Simulation summary

Task: estimate the PBEsol result for NaMgZn3P3 (#160).
Answer: volume 19 Å³/atom

Task: estimate the r2SCAN result for BaCa3Zr4O12 (R3).
Answer: volume 13 Å³/atom

Q: What does LDA give for NiTiS2 (#156)?
A: The volume is 15 Å³/atom.

Task: estimate the r2SCAN result for CdZnV4O12 (#2).
Answer: volume 11 Å³/atom

Task: estimate the r2SCAN result for caesium graphite (#191).
Answer: volume 14 Å³/atom

Q: What does r2SCAN give for HfGeTe (#129)?
A: The volume is 21 Å³/atom.
In experiments on it, the volume is 21.22 Å³/atom (diffraction).

Task: estimate the r2SCAN+rVV10 result for KLi2Cu3As2 (R-3m).
Answer: volume 18 Å³/atom

Task: estimate the r2SCAN result for PdRhO2 (#194).
Answer: volume 12 Å³/atom

Q: What does PBEsol give for PdCu4Ga2 (#166)?
A: The volume is 13 Å³/atom.

Q: What does r2SCAN give for ABW-type LiZnAsO4·H2O?
A: The volume is 12 Å³/atom.
In the lab, LiZnAsO4·H2O (Pna21) shows a volume of 11.63 Å³/atom (293 K, diffraction).

Q: What does r2SCAN give for lead chloride fluoride (#216)?
A: The volume is 23 Å³/atom.
Experiment gives PbClF (P4/nmm) a volume of 20.40 Å³/atom (diffraction).

Q: What does PBE give for BaHg (#221)?
A: The volume is 37 Å³/atom.

Q: What does r2SCAN+D4 give for Hg2(HF2)F·2H2O (#65)?
A: The volume is 15 Å³/atom.

Task: estimate the HSE06 result for Rb2AgGaF6 (#225).
Answer: volume 16 Å³/atom

Q: What does r2SCAN give for Cs2SiOTe2 (P21/m)?
A: The volume is 39 Å³/atom.

Task: estimate the r2SCAN+D4 result for holmium oxide bromide (#129).
Answer: volume 20 Å³/atom

Task: estimate the vdW-DF3-opt2 result for diarsenic triselenide (#166).
Answer: volume 23 Å³/atom
Measurements on As2Se3 (P21/c) find a volume of 25.93 Å³/atom (diffraction).

Q: What does r2SCAN give for Na4CdO3 (#44)?
A: The volume is 15 Å³/atom.

Q: What does r2SCAN give for KCaBi (#62)?
A: The volume is 38 Å³/atom.

Task: estimate the r2SCAN result for As4SeS4 (#15).
Answer: volume 28 Å³/atom

Q: What does r2SCAN+rVV10 give for KLiBr2 (#63)?
A: The volume is 29 Å³/atom.

Task: estimate the r2SCAN+rVV10 result for Cs3LaI4Br2 (#81).
Answer: volume 45 Å³/atom

Q: What does PBEsol give for GeAsH (#160)?
A: The volume is 23 Å³/atom.

Q: What does r2SCAN give for MgCdPb (#99)?
A: The volume is 25 Å³/atom.